* Ni<sub>2</sub>B(101) slab (I4/mcm), 8.0-Å-thick slab: DFT (PBEsol) vacuum work function 4.96 eV
* Zn2STe (P3m1), neutral H interstitial, 36-atom cell, from the pure elements: PET-OMat-S (machine-learned potential) E<sub>f</sub> 1.29 eV
* Al4P3As (Cm), (010) surface, 3.9 Å film: PBE0@PBE computed energy gap 3.58 eV
* MnP-type ZrTe(100) slab (Pnma), 3.7-Å-thick slab: DFT (PBE) γ<sub>surf</sub> 1.20 J/m^2
* TiMo<sub>7</sub>N<sub>8</sub> (P3m1), V<sub>N</sub><sup>0</sup> center (site 3 of 4), 32-site supercell, all Δμ = 0 relative to the elemental phases: PET-MAD-S 1.6 (machine-learned potential) E<sub>f</sub> 2.12 eV
* beta-MnO<sub>2</sub>: DFT (PBEsol) density of states N(E) averaged over approximately E<sub>F</sub> ± 0.4 eV 0.267 states/eV per atom, largest local spin magnetic moment μ<sub>spin</sub> 2.135 μ_B [observed: ordered moment = 2.34 μB (rutile, for Mn, neutron scattering)]
* lime (CaO), (001) facet, 14.2-Å-thick slab: HSE06@PBE computed minimum direct band gap 4.332 eV [observed: bulk CaO (NaCl structure, Fm-3m): smallest direct gap = 6.88 eV (2 K, at X)]
* FeCo2Ni2 (I4/mmm): PET-OMat-S (machine-learned potential) formation energy from the elements 0.01 eV/atom